SnPbSSe (Pm) was studied in rev-vdW-DF2, where its volume equals 27 Å3/atom.
Within EAM (force field), Au₂Mg (P6₃/mmc, no. 194) is found to have a volume of 18 Å3/atom.
Sn₂MgO₃ (Pmn2₁, no. 31) was studied in r2SCAN, where its volume equals 19 Å3/atom.
Within SCAN+rVV10, Ti₆PtIn (Pm-3, no. 200) (P = 3 GPa) is found to have a volume of 16 Å3/atom.
Nb₂CSe₂ (R-3m, no. 166) (C2/m before relaxation) was studied in HSE06+D3(BJ), where its volume equals 16 Å3/atom.
Within r2SCAN, BaCaSb (P4/nmm) is found to have a volume of 37 Å3/atom.
W₃CrB₄ (Imm2, no. 44) ([100] axis strained uniaxially by -0.75%) was studied in r2SCAN, where its volume equals 10 Å3/atom.
eta-AuSn₄ (Ccce, no. 68) was studied in r2SCAN, where its volume equals 26 Å3/atom. In the lab, AuSn4 (Aea2) shows a volume of 24.84 Å³/atom (diffraction).
Within r2SCAN, scheelite YNbO₄ (P = 1.5 GPa) is found to have a volume of 12 Å3/atom. When YNbO4 (C2/c) at ambient pressure is measured, the volume is 12.36 Å³/atom (diffraction).
2H-TaS₂ ((0001) plane strained biaxially by -0.5%) was studied in LDA, where its volume equals 18 Å3/atom. As measured, unstrained TaS2 (P63/mmc) has a volume of 19.18 Å³/atom (diffraction).
Within SevenNet-0 (machine-learned potential), BaIrGa6 (P4/mmm) is found to have a volume of 21 Å3/atom.
TiCu₅ (F-43m, no. 216) ([110] axis strained uniaxially by +1%) was studied in PBEsol, where its volume equals 12 Å3/atom.
Ge (P4₃2₁2, no. 96) ((100) plane strained biaxially by +3%) was studied in LDA, where its volume equals 21 Å3/atom. When unstrained Ge (P43212) is measured, the volume is 20.45 Å³/atom (diffraction).
Zr₄TaGe₃ (I4/mcm, no. 140) was studied in PBEsol, where its volume equals 18 Å3/atom.
Within PET-OMat-S (machine-learned potential), CuGa₄AlTe₈ (P-42m, no. 111) ([001] axis strained uniaxially by -1.5%) is found to have a volume of 31 Å3/atom.
Al3PAs2 (I-4m2) was studied in r2SCAN, where its volume equals 22 Å3/atom.
Ti4CoAu (P4/mmm) was studied in PBEsol, where its volume equals 15 Å3/atom.
Within r2SCAN, Hg₃ZnS₂Te₂ (P3m1, no. 156) ((0001) plane strained biaxially by -1.2%) is found to have a volume of 29 Å3/atom.
Within PBEsol, Sc₂ZrNiCu₂Ga₃ (Amm2, no. 38) is found to have a volume of 16 Å3/atom.
Rb₂SrSn₂Te₄ (C2/m, no. 12) was studied in r2SCAN, where its volume equals 39 Å3/atom.
Within PBEsol, Mn₂₃Si₆ (Fm-3m, no. 225) (P = 1.5 GPa) is found to have a volume of 11 Å3/atom.
Within HSE06, CaIn₂Sb (P4/mmm, no. 123) is found to have a volume of 27 Å3/atom.
D019 Mn₃Ge ([0001] axis strained uniaxially by -0.75%) was studied in r2SCAN, where its volume equals 14 Å3/atom.
Within PBEsol, GeSi₄ (I-4m2, no. 119) is found to have a volume of 20 Å3/atom.
Be₃CdHg₃S₇ (R3m, no. 160) was studied in r2SCAN, where its volume equals 21 Å3/atom.
Within PET-OMat-S (machine-learned potential), Cs₂PbZn₂S₄ (C2/m, no. 12) ((001) plane strained biaxially by -0.8%) is found to have a volume of 28 Å3/atom.
HfZrSnTe₆ (P3m1, no. 156) was studied in r²SCAN+rVV10, where its volume equals 32 Å3/atom.
Within r2SCAN, MnPd8 (I4/mmm) (-1.5% biaxial strain in the (110) plane) is found to have a volume of 15 Å3/atom.
Sr₂Pd₄As₃ (I-4m2, no. 119) (P = 4 GPa) was studied in PBEsol, where its volume equals 20 Å3/atom.
Within LDA, Sn (Fm-3m) (remark: doubtful: the k-mesh, or the interpolation on it, may be too coarse) is found to have a volume of 26 Å3/atom. Measurements on Sn (I41/amd) find a volume of 27.06 Å³/atom (298 K, diffraction).
Mn2Fe3Pt2Ni (Pmm2) (at 3 GPa) was studied in HSE06 (remark: not the ground state; doubtful: it relaxed to a cell whose proportions differ from the given one's by over 8%), where its volume equals 14 Å3/atom.
Within LDA+U, CaHfPb2O6 (P4mm) is found to have a volume of 14 Å3/atom.